First-principles data

compound	symmetry	system	method	remark	result	expt.
barium thioaluminate (BaAl2S4)	Cccm	-	r²SCAN+D4	-	calculated band gap 4.15 eV	BaAl2S4 (cubic, Pa-3): band gap = 4.1 eV
titanium (Ti)	P6/mmm	+1.5% uniaxial strain along [0001], other dimensions held	r2SCAN meta-GGA	without LO-TO splitting	highest Γ-point phonon frequency 229 cm⁻¹	-
Ga2STe2	Imm2	at 6 GPa	DFT (PBEsol)	doubtful	⟨ε∞⟩ 11.51; mean long-wavelength refractive index 3.393	-
NaSrAlH6	F-43m	-	r²SCANh	-	calculated band gap 3.81 eV	-
LaIrZn	P-6m2	-	HSE06 hybrid DFT	-	N(E) within ~0.2 eV of EF 0.398 states/eV per atom; mean Fermi speed 5.011 10⁵ m/s	-
WSn2	I4/mcm	-	DFT (PBEsol)	-	Hill-averaged Poisson ratio 0.242; polycrystalline longitudinal sound velocity 4.728 km/s; polycrystalline shear wave velocity 2.758 km/s; Debye characteristic temperature from elastic data 333.2 K	-
Ga4AlP5	I-4	-	HSE06 hybrid DFT	-	ρ_calc 3.744 g/cm^3; mean nearest-neighbour distance 2.367 Å; unit-cell edge length a 8.645 Å; cell length c 5.468 Å; ⟨dNN⟩ (P site, 4-fold coordination) 2.368 Å	-
FrMgI3	P63/mmc	-	HSE06 hybrid DFT	-	average volume per atom 43.5 Å^3/atom	-
GaPSSe3	P1	-	r2SCAN meta-GGA	-	ΔHf -0.41 eV/atom	-
ordered Rb2Se0.5Te0.5	R-3m	-	DD-r²SCANH	-	calculated lowest direct bandgap 3.668 eV	-
ordered HgS0.2Te0.8	Imm2	-	DFT (PBEsol)	-	isotropic shear modulus μ (Hill approximation) 14.20 GPa; polycrystalline Young's modulus (Hill) 38.45 GPa; Hill-averaged Poisson ratio 0.354; polycrystalline longitudinal sound velocity 2.820 km/s; polycrystalline shear wave velocity 1.340 km/s; Debye characteristic temperature from elastic data 140.7 K	-
zinc-blende gallium arsenide	-	+3.6% uniaxial strain along [111], other dimensions held	DFT-LDA	doubtful: the gap is so narrow that the bands may be crossed or inverted	calculated lowest direct bandgap 0.072 eV	unstrained GaAs (zincblende, F-43m): band gap = 1.4 eV
Ta2CrCo	Fm-3m	on the lattice of Ta2CrRu	HSE06 hybrid DFT	-	minimum optical phonon frequency ω_min at the Γ point (imaginary modes negative) 144.8 cm⁻¹	-
lanthanum scandate (LaScO3)	Imma	-	optB88-vdW	-	calculated band gap 3.97 eV	LaScO3 (Pnma): band gap = 6.0 eV (onset of optical conductivity)
barium hexafluorotitanate (BaTiF6)	R-3m	-	TM	-	ΔHf -3.76 eV/atom	-
GeC	R-3m	+1.5% biaxial strain in the (10-10) plane	PBEsol on HSE06 bands+SOC	-	mobility of electrons along the normal to the strained plane at room temperature 370.8 cm² V⁻¹ s⁻¹	-
Pb4HgS3Se2	R3m	-	MACE-MPA-0 (machine-learned potential)	without LO-TO splitting	highest Γ-point phonon frequency 239 cm⁻¹	-
silver indium telluride (AgInTe2)	I-42d	at 0.5 GPa	r2SCAN meta-GGA	-	average volume per atom 33.7 Å^3/atom	AgInTe2 (I-42d) at ambient pressure: volume = 33.02 Å³/atom (diffraction)
SrPdAs	P63/mmc	on the lattice of SrPdP	DFT (PBEsol)	-	N(E) within ~0.2 eV of EF 0.559 states/eV per atom	-
AgCuHgSiS4	I-4	-	r2SCAN meta-GGA	-	ρ_calc 5.299 g/cm^3; mean nearest-neighbour distance 2.269 Å; unit-cell edge length a 5.574 Å; cell length c 10.66 Å; ⟨dNN⟩ (Si site, 4-fold coordination) 2.145 Å	-
RbVOBr4	C2	-	PET-OMat-S (machine-learned potential)	doubtful: it relaxed to a cell whose proportions differ from the given one's by over 8%	average volume per atom 34.7 Å^3/atom	-
ordered GaP0.5Sb0.5	P3m1	-0.5% uniaxial strain along [1-100]	optB88-vdW	-	N(E) within ~0.2 eV of EF 0.041 states/eV per atom	-
Ti2AuC	R-3m	-	r²SCAN+SOC	-	average volume per atom 13.8 Å^3/atom	-
Mg2CdZn3O6	P3m1	+1.6% biaxial strain in the (10-10) plane	DD-r²SCANH	-	calculated lowest direct bandgap 3.777 eV	-
silver(II) fluoride (AgF2)	P21/c	+0.5% biaxial strain in the (001) plane	HSE06 hybrid DFT	-	calculated band gap 0.00 eV	unstrained AgF2 (alpha-AgF2, Pbca): band gap = 2.2 eV (ceramic, spectroscopic ellipsometry)
RhPd	P4/mmm	-	DFT (PBEsol)	-	intrinsic resistivity at 300 K 7.9 μΩ cm	-
TiSi4C5	I-4	+3.6% biaxial strain in the (001) plane, other dimensions held	r2SCAN meta-GGA	-	mean nearest-neighbour distance 1.949 Å; shortest C nearest-neighbour distance 1.932 Å; longest C bond length in the first coordination shell 2.073 Å	-
KRhTe2	P-3m1	-	DFT (PBEsol)	-	minimum optical phonon frequency ω_min at the Γ point (imaginary modes negative) 89.44 cm⁻¹	-
W2SnS3Se3	Cm	+1.6% biaxial strain in the (001) plane, other dimensions held	rVV10	-	total energy per atom referenced to zero strain 3.500 meV per atom; average in-plane normal stress (+ tensile, − compressive) 1.493 GPa	-
AlPbP	R3m	-	r2SCAN meta-GGA	-	ΔHf -0.27 eV/atom	-
CsHO	Cmc21	+3% biaxial strain in the (001) plane	DFT (PBEsol)	-	calculated band gap 3.73 eV	-
CaCu3Si	I4mm	-	HSE06 hybrid DFT	-	ΔHf -0.20 eV/atom	-